Simulation summary

PBE+D3(BJ) gives a sheet of TiOBr (Pmmn) (1 layer) a vacuum work function of 4.77 eV.

PET-MAD-S 1.6 (machine-learned potential) gives Si2CGe (P-4m2, no. 115) a mean atomic volume of 14.9 Å³ per atom.

When InSe (R3m) is measured, the work function is 4.5 eV ((001) face, XPS secondary-electron cutoff). PBE+D3(BJ) gives InSe(010) surface (Pnnm, no. 58) (slab thickness = 16.6 Å) a vacuum work function of 4.17 eV.

r2SCAN predicts that a Ga substitutional on Ge in Ti2Ta2Si3Ge (Pm, no. 6) (1 in every 4 substituted) has a substitutional energy of -0.09 eV.

Measurements on the (110) surface of GaP (F-43m) find a surface energy of 0.94 J/m² ((110) face, fracture energy, fracture experiments). revPBE gives GaP(110) surface (slab thickness = 3.8 Å) (remark: doubtful: it includes the strain energy of another functional's geometry) a surface formation energy of 0.50 J/m2.

revPBE gives As substituting for S (next to 4 Cd and 2 Sn) in Cd3SnS4 (Cmmm) (25% As) (remark: doubtful: the average over energy may be far from the value at the Fermi level itself, and can even change the other way) a density of states within about 0.4 eV of the Fermi energy of 0.198 states/eV per atom.

PBE gives V2AlC MAX phase(10-10) surface (P6_3/mmc, no. 194) (slab thickness = 5.0 Å) a surface formation energy of 2.76 J/m2.

PBEsol gives Ga2AlAsSb2 (P3m1, no. 156) a lowest zone-center optical phonon frequency (negative if imaginary) of 42.67 1/cm.

PBEsol predicts that ZrSiC2(11-20) surface (P3m1, no. 156) (slab thickness = 8.2 Å) (remark: doubtful: the cells may differ in a second way, such as a distortion that only some of them made, so their differences needn't come from the stated change) has a ⟨dNN⟩ of 1.956 angstrom, a separation of the film's two opposite outermost atomic planes of 6.716 angstrom and a shortest interatomic distance d_min of 1.768 angstrom.

In experiments on Al0.5In0.5N (alloy, wurtzite, P63mc), the optical gap is 2.56 eV (film, sputtered on sapphire, degenerate n-type 10^20-10^21 cm-3, Burstein-Moss shifted). r2SCAN gives neutral interstitial In in InAlN2 (P3m1, no. 156) (36-atom supercell, +1.6% in-plane biaxial strain, (0001)-oriented in the ordered crystal's frame) (remark: doubtful) a theoretical widest band gap in the vicinity of the Fermi level of 0.615 eV.

PBEsol gives SnGeSi(11-20) surface (P3m1, no. 156) (H-terminated 4.2 Å slab) a surface energy referenced to the bulk and molecular H2 of 0.263 J/m2.

In experiments on Al2O3 (phase not stated), the band gap is 8.8 eV (approximate). HSE06@PBE gives Al2O3 (Pnnm, no. 58) a theoretical widest band gap in the vicinity of the Fermi level of 5.140 eV and a theoretical energy of the lowest unoccupied state relative to the highest occupied state of 5.140 eV.

PBE predicts that a neutral Ge-on-Si antisite (next to 5 Ge, 2 Mo and 3 W) in WMoGe2Si2 (Cm, no. 8) (36-atom simulation cell) has an avg. 1NN radial relaxation around the defect (+ outward, − inward) of 0.023 angstrom and a max. displacement of host atoms of 0.029 angstrom.

HSE06@PBE gives Sn2PbSeTe2(11-20) surface (P3m1, no. 156) (slab thickness = 4.4 Å) an electron affinity (EA) of 3.44 eV.

MACE-MPA-0 (machine-learned potential) gives Pd3Pt2NiSiGe2 (Pm) a S-wave velocity of the polycrystalline material of 1.816 km/s and a θD from elastic constants of 249.3 K.

LDA gives SiWO4(100) surface (Cmmm, no. 65) (slab thickness = 9.5 Å) a vacuum work function of 5.72 eV.

PBE gives Li2Sb2SeS3 (Pm, no. 6) a mass density of 3.929 g/cm^3, a ⟨dNN⟩ of 2.535 angstrom, a lattice constant a of 5.698 angstrom, a cell parameter along the b axis of 5.614 angstrom, a unit-cell edge length c of 5.717 angstrom and a β (conventional cell) of 92.06 °.

PET-OMat-S (machine-learned potential) predicts that the (100) surface of Ni2MnGa (I4/mmm) (7.6 Å film) has a surface formation energy of 1.79 J/m2.

r2SCAN predicts that a Pd substitutional on Ni (next to 8 Al) in MnNi3Al2 (P4/mmm, no. 123) (1 in every 12 substituted) has a substitutional energy of -0.23 eV.

r2SCAN gives Al substituting for C (next to 1 C) in Si3C5 (P-43m) (1 in 40) a maximum site-projected spin moment of 0.036 μB.

PBEsol gives WIr2 (Fd-3m) a mean atomic volume of 15.2 Å³ per atom.

TPSS gives a Cd substitutional on Ag in B1 AgCl (1 in every 16 substituted) (remark: doubtful: it includes the strain energy of another functional's geometry) a substitutional energy of -0.14 eV.

BLYP+D3 predicts that a Pb substitutional on Bi (site 3 of 4) in Bi4I3Br (Cm, no. 8) (1 in every 12 substituted) (remark: doubtful: it includes the strain energy of another functional's geometry) has a substitutional energy of -0.37 eV.

r2SCAN predicts that In2SeS (P-3m1, no. 164) (remark: doubtful: it includes the strain energy of another functional's geometry) has a ΔHf of -0.69 eV atom⁻¹.